First-principles data

With r2SCAN, we obtain for BaMo2O4(PO4)2 (P21/c) a theoretical band-gap energy of 3.3 eV.

With r2SCAN, we obtain for perovskite LaScO3 an a-axis lattice thermal conductivity at room temperature (r2SCAN, phonon BTE) of 4.71 W m⁻¹ K⁻¹, a κL along b at room temperature (r2SCAN, phonon BTE) of 5.23 W m⁻¹ K⁻¹, a c-axis κ_lat at room temperature from first-principles Boltzmann transport (r²SCAN) of 5.50 W m⁻¹ K⁻¹, a phonon mean free path at 50% cumulative lattice thermal conductivity at room temperature (BTE, r2SCAN) of 71.0 nm, an isotopically pure average lattice thermal conductivity at room temperature (r2SCAN, BTE) of 5.15 W m⁻¹ K⁻¹ and a four-phonon scattering rate of heat-carrying phonons normalized to their total rate at room temperature (Boltzmann equation, r2SCAN functional) of 7.0 %.

Calculations on BaCu2GeSe4 (P3121) with r2SCAN yield a net magnetization of 0.0 Bohr magnetons per atom.

Calculations on wurtzite BeTe with r2SCAN yield an E_form of -0.5 eV atom⁻¹.

Calculations on Ho2Hg3Pb3 (Pmmm) with phonons alone in r2SCAN, at 300 K yield a mean free path of conduction electrons at room temperature with the r2SCAN meta-GGA of 4.9 nm.

With r2SCANh, we obtain for K3Bi2(BO3)3 (P21/c) a theoretical band-gap energy of 4.4 eV.

With r2SCAN+U, we obtain for paramelaconite (Cu4O3) a highest magnetic moment on any atom of 0.64 Bohr magnetons, a volume magnetization μ0M of 0.00 T and a min(E_non-FM) − EFM of -18 meV per magnetic atom. As measured, Cu4O3 (I41/amd) has an ordered moment of 0.46 μB (for Cu, on Cu²⁺, the only magnetic site, by neutron diffraction, on a natural single crystal).

Calculations on Ca3SnSe4 (R-3m) (temperature: 300) with Boltzmann equation in r2SCAN+rVV10 yield a directionally averaged lattice thermal conductivity κL at room temperature from the r2SCAN phonon BTE of 2.14 W m⁻¹ K⁻¹, a minimum principal component of κph(300 K) from the BTE at the r²SCAN level of 1.92 W m⁻¹ K⁻¹, a max-to-min anisotropy ratio of the phonon thermal conductivity at room temperature from r²SCAN BTE calculations of 1.17, a r2SCAN BTE mode-averaged phonon linewidth normalized by frequency at room temperature of 3.10 % and a wave-like tunneling fraction of the lattice thermal conductivity at room temperature from the Boltzmann transport equation with r2SCAN of 13.49 %.